Computed values

At the HSE06@PBE level, scheelite-type barium tungstate shows a calculated band gap Eg of 6.43 eV.

According to DFT (PBEsol), ordered Cd0.25Zn0.75O in P-43m (fixed MgZn3O4 cell) has a calculated band gap Eg of 0.29 eV. In experiments on Cd0.25Zn0.75O (alloy, P63mc), the band gap is 2.46 eV (film, near-band-edge luminescence).

At the DFT (PBEsol) level, Si4VW in P4/mmm shows a calculated band gap Eg of 0.00 eV.

At the PBEsol0 level, ScInAlN3 in P3m1 shows a calculated band gap Eg of 3.63 eV.

At the PBE0 level, rock-salt barium sulphide (+0.75% isotropic strain within the (111) plane) shows a calculated band gap Eg of 3.89 eV. Experimentally, unstrained BaS (NaCl structure, Fm-3m) has a band gap of 3.81 eV (2 K, indirect, X-Gamma).

At the DFT (PBEsol) level, fluorite-type purple gold (at a pressure of 10 GPa) shows a calculated band gap Eg of 0.00 eV. When AuAl2 (Fm-3m) at ambient pressure is measured, the band gap is 0 eV (a metal, no gap).

According to TPSS, AlIn2N3 in P-3m1 has a calculated band gap Eg of 1.19 eV.

At the GW (G₀W₀@PBE) level, ordered In0.5Ga0.5P in P3m1 shows a calculated band gap Eg of 1.39 eV. In experiments on In0.5Ga0.5P (alloy, F-43m), the band gap is 1.9 eV (298 K, direct, random alloy (disordered Ga/In)).